Computed values

At the DFT-r2SCAN level, Pb4Fe3O8F (P4/mmm) (at 3 GPa) shows an atomic volume of 14 Å³ per atom. According to DFT-PBEsol, layered LiCrO2 (R-3m) (-1.6% uniaxial strain along [0001]) (remark: not the ground state) has an atomic volume of 9 Å³ per atom. As measured, unstrained LiCrO2 (R-3m) has a volume of 8.76 Å³/atom (diffraction). According to DFT-HSE06, KAg3ZrSe2S2 (Cmm2) (+2% biaxial strain in the (001) plane) has an atomic volume of 30 Å³ per atom. According to DFT-r2SCAN, Al6ScCa (No. 123) (-3% isotropic strain within the (001) plane) has an atomic volume of 17 Å³ per atom. According to MACE-MPA-0 (machine-learned potential), PuO (No. 166) (under uniaxial strain of +1.6% in the [1-100] direction) has an atomic volume of 15 Å³ per atom. According to r2SCAN+D3(BJ)-ATM, C6H6I2N2O (No. 2) has an atomic volume of 13 Å³ per atom. In the lab, it shows a volume of 13.46 Å³/atom (293 K, diffraction). At the SG4 level, Sn2AuPd9 (No. 164) shows an atomic volume of 16 Å³ per atom. According to MACE-MPA-0 (machine-learned potential), Pb5MgSe6 (No. 155) has an atomic volume of 35 Å³ per atom. At the DFT-r2SCAN level, NbKS3 (No. 38) (remark: doubtful: it relaxed to a cell whose proportions differ from the given one's by over 8%) shows an atomic volume of 25 Å³ per atom. According to DFT-PBEsol, Au3CuNi2Pt6Ir4 (No. 1) (external pressure of 6 GPa) has an atomic volume of 14 Å³ per atom. According to r2SCAN+D3(BJ), C6H10Br2N2Pt (P21/c) has an atomic volume of 12 Å³ per atom. As measured, it has a volume of 12.18 Å³/atom (190 K, diffraction). According to DFT-r2SCAN, CsSnBiBr6 (P312) has an atomic volume of 44 Å³ per atom. At the DFT-r2SCAN level, MgCa2GeN (No. 123) shows an atomic volume of 20 Å³ per atom. According to DFT-HSE06, ordered PtSe0.125S0.875 (No. 1) (under uniaxial strain of +1.6% in the [010] direction) has an atomic volume of 17 Å³ per atom. At the MACE-MPA-0 (machine-learned potential) level, epsilon1-Cu3Ge (Pmmn) shows an atomic volume of 13 Å³ per atom. At the DFT-r2SCAN level, NiAg2In3 (P3m1) shows an atomic volume of 20 Å³ per atom. According to DFT (LDA), InPd2Hf (No. 123) (-0.8% isotropic strain within the (001) plane) has an atomic volume of 17 Å³ per atom. At the DFT-PBEsol level, Al3In3P4As2 (No. 156) (+2% isotropic strain within the (0001) plane) shows an atomic volume of 24 Å³ per atom. At the EAM (force field) level, NiPdPtFe5 (No. 71) shows an atomic volume of 12 Å³ per atom. According to vdW-DF3-opt2, Pt6Hf2C (No. 225) has an atomic volume of 16 Å³ per atom. At the DFT-PBEsol level, Ti2MnIr2NiAl2 (P-4m2) shows an atomic volume of 13 Å³ per atom. According to DFT-r2SCAN, PtLuC2 (No. 129) has an atomic volume of 13 Å³ per atom. At the TM level, Mo8Al (C2/m) shows an atomic volume of 15 Å³ per atom. According to r2SCAN+rVV10, Al3B3N4P2 (No. 156) has an atomic volume of 11 Å³ per atom. According to DFT-HSE06, Zr2Fe3Ni (R-3m) (remark: not the ground state; doubtful) has an atomic volume of 16 Å³ per atom. According to DFT-r2SCAN, CrSrF6 (No. 166) has an atomic volume of 12 Å³ per atom. Experiment gives it a volume of 12.52 Å³/atom (diffraction). At the DFT-r2SCAN level, PbCuSc (No. 189) shows an atomic volume of 20 Å³ per atom. According to DFT-r2SCAN, Sn3Mg4 (No. 71) (external pressure of 1 GPa) has an atomic volume of 23 Å³ per atom. At the r2SCAN+D3(BJ) level, InSbSSe2 (No. 156) (under uniaxial strain of -0.5% in the [11-20] direction) shows an atomic volume of 25 Å³ per atom. At the DFT-PBEsol level, HgGe2O5 (No. 2) shows an atomic volume of 12 Å³ per atom. According to DFT (LDA), Mo2RhS2Se4 (P3m1) has an atomic volume of 19 Å³ per atom. At the MACE-MPA-0+D3(BJ) (machine-learned potential) level, Ti2Pb3O5F4 (No. 139) (external pressure of 8 GPa) shows an atomic volume of 12 Å³ per atom.